First-principles data

Formula	Symmetry	System	Functional	Remark	Result	measured
Cd3Zn3S5Se	P3m1	-	r²SCAN+D3(BJ)	doubtful: it includes the strain energy of another functional's geometry	formation energy -0.88 eV/atom	-
Ag4Zn2Si2Se3S5	P1	-	r²SCAN	-	mean distance from Se to its 4 nearest neighbours 2.522 Å	-
VAu7	Fm-3m	-	GGA-PBEsol	-	density of states within about 0.2 eV of the Fermi level 0.711 states/eV per atom; spin polarisation near the Fermi level 45.44 %; largest spin moment on one atom 2.656 μB	-
zinc-blende BeSe	F-43m	-	DSH	-	calculated smallest direct gap 6.009 eV	smallest direct gap 5.5 eV (zincblende, direct gap at zone centre)
Ru2CuAl	P4/mmm	-	AM05	-	volume 12.7 Å³/atom	-
MnCo4Ga3	R-3m	-2.4% biaxial strain in the (0001) plane	SevenNet-0 (machine-learned potential)	without LO-TO splitting	highest zone-center phonon frequency 242 cm-1	-
Ti2NbFe2Pd	I4/mmm	-	MS2	doubtful: it includes the strain energy of another functional's geometry	energy of mixing from Ti3Fe2Pd and Nb3Fe2Pd in the P4/mmm structure -6.819 meV/atom	-
Mn5Os	Cmmm	-	PBEsol+SOC	doubtful: the run may have ended in a false, metastable or unconverged electronic or spin state	density of states within about 0.2 eV of the Fermi level 1.554 states/eV per atom; largest spin moment on one atom 0.001 μB	-
SrYAu2Ga2	P-3m1	-	HSE	-	density of states within about 0.2 eV of the Fermi level 0.410 states/eV per atom	-
BaCaMo2N2	P-4m2	-	GGA-PBEsol	doubtful	resistivity from phonons at 300 K (along c) 53.75 μΩ cm	-
HfAuPtZn	F-43m	-	GGA-PBEsol	-	calculated band gap 0.00 eV	-
MgS	P63mc	input structure in space group P63mc	DD-RSH-CAM	-	calculated smallest direct gap 5.373 eV	-
Zn5NiO6	C2/m	[100]–[010] shear strain: +3%	r²SCAN	without LO-TO splitting	highest zone-center phonon frequency 529 cm-1	-
YZr2N3	P-3m1	-	optB88-vdW	-	volume 12.9 Å³/atom	-
AgMg2GaSe4	I-42m	-	GGA-PBEsol	-	hole mass (harmonic mean over directions) 0.409 m_e; shear modulus (Hill average) 16.19 GPa; Young's modulus (Hill average) 44.08 GPa; elastic constant C11 67.48 GPa; elastic constant C12 48.03 GPa	-
Cu2CdGeTe4	I-42m	under an applied pressure of 0.5 GPa	r²SCAN	-	lattice constant a 6.163 Å; lattice constant c 11.96 Å; density 6.015 g/cm³; mean distance to the nearest neighbour 2.605 Å; shortest distance from Cd to its first shell of neighbours 2.830 Å; longest distance from Cd to its first shell of neighbours 2.830 Å	Cu2CdGeTe4 (I-42m) at ambient pressure: a = 6.13 Å; Cu2CdGeTe4 (tetragonal, I-42m) at ambient pressure: density 6.05 g/cm³
SrNi2Ge2	Fmmm	-	optB86b-vdW	-	calculated band gap 0.00 eV	SrNi2Ge2 (ThCr2Si2 type, I4/mmm): band gap 0 eV (a metal, no gap)
beta-Si3N4	-	-	GGA-PBEsol	-	lowest optical phonon at the zone centre (negative if imaginary) 173.9 cm⁻¹; mean lattice thermal conductivity at 300 K 155.9 W/(m K); lattice thermal conductivity across the c axis at 300 K 105.6 W/(m K); lattice thermal conductivity along the c axis at 300 K 256.5 W/(m K); mean lattice thermal conductivity at 300 K with a single isotope of each element 162.7 W/(m K)	thermal conductivity 0.3 W/(cm K) (β, ceramic, 298 K, hot-pressed), thermal conductivity 69 W/(m K) (in the basal plane, 300 K), thermal conductivity 180 W/(m K) (β, along c, from thermal diffusivity)
YCuIn3	Fmm2	-	HSE	-	volume 22.8 Å³/atom	-
HfGeSe	P4/nmm	-	GGA-PBEsol	-	volume 18.3 Å³/atom	volume 18.61 Å³/atom (diffraction)
Zr8Fe3Ge	P422	-	GGA-PBEsol	-	volume 18.3 Å³/atom	-
Ca2As2O7	C2/m	on the lattice of Ca2Ta2O7	AM05	-	calculated smallest direct gap 3.169 eV	-
MgTl2SiTe4	I-42m	-	r²SCAN	-	volume 32.5 Å³/atom	-
BaVO2	R-3m	-	CHGNet 0.3.0 (machine-learned potential)	not the ground state	shear modulus (Hill average) 46.63 GPa; Young's modulus (Hill average) 120.5 GPa; elastic constant C11 148.7 GPa; elastic constant C12 44.05 GPa; elastic constant C13 86.15 GPa; elastic constant C33 157.5 GPa	-